Experiment gives Na3As (P63/mmc) a formation enthalpy of -205 kJ/mol (single crystal, 298.15 K). Calculations on sodium arsenide (P63/mmc, hexagonal) with DFT (r2SCAN) yield a formation enthalpy of -0.55 eV/atom.

Calculations on ordered CsBr2.25Cl0.75 (R3m, rhombohedral) with r2SCAN+rVV10 yield a volume per atom of 34.5 Å³ per atom.

Calculations on BaMg2IrH8 (R-3m, rhombohedral) with r2SCAN+rVV10 yield a magnetic moment of 0.00 μ_B/atom.

With DFT (r2SCAN), we obtain for RbGaO2 (Pbca, orthorhombic) an ion-clamped dielectric constant of 3.05, a lowest optical phonon frequency at Γ of 35 cm-1 and a highest phonon frequency at Γ with the non-analytical term correction of 802 cm-1.

With r2SCAN, of the electrons alone, at long wavelengths, we obtain for layered perovskite Li2SrTa2O7 (I4/mmm, tetragonal) a refractive index of 2.059 and a birefringence of 0.079.

With hybrid DFT (HSE06), we obtain for KLaO2 (P4/nmm, tetragonal) a formation enthalpy of -2.56 eV/atom.

Calculations on Ca5Pt3Au2As5 (P-6m2) with r2SCAN+rVV10, from the Fermi surface yield a mean intraband plasma frequency of 4.14 eV.

Calculations on ErOI (P4/nmm, tetragonal) with optB86b-vdW yield a formation enthalpy of -2.87 eV/atom.

Calculations on Pd2Sn (P63/mmc, hexagonal) (wavelength: 633, thickness: 10) with PBE, from the optical spectrum yield a Drude plasma frequency of 6.07 eV.

Calculations on Zr5SiBi3 (P63/mcm, hexagonal) with PBEsol, at 300 K with vibrations yield a PBEsol volume at 300 K including vibrational effects of 21.68 Å³ per atom.

Calculations on bismuth sulfoiodide (Pmmn, orthorhombic) with r2SCAN+D4 yield an effective mass of electrons of 0.23 mₑ.

Calculations on Li4FeSb2 (Cm) with r2SCAN, averaged at 300 K yield an average hole effective mass of 0.61 mₑ.

In experiments on Li2H2SO5 (P21), the volume is 10.33 Å³/atom (diffraction). Calculations on Li2SO4·H2O (P1) with DFT (r2SCAN) yield a volume per atom of 10.2 Å³ per atom.

With r2SCAN+rVV10, we obtain for tetragonal LaBiOS2 a magnetic moment of 0.00 μ_B/atom.

With DFT (r2SCAN), we obtain for TlGaO3 (P63/mmc, hexagonal) a modulus of rigidity of 61 GPa and an elastic modulus of 164 GPa.

With r2SCAN+rVV10, we obtain for LiSH (Ama2) a magnetic moment of 0.00 μ_B/atom.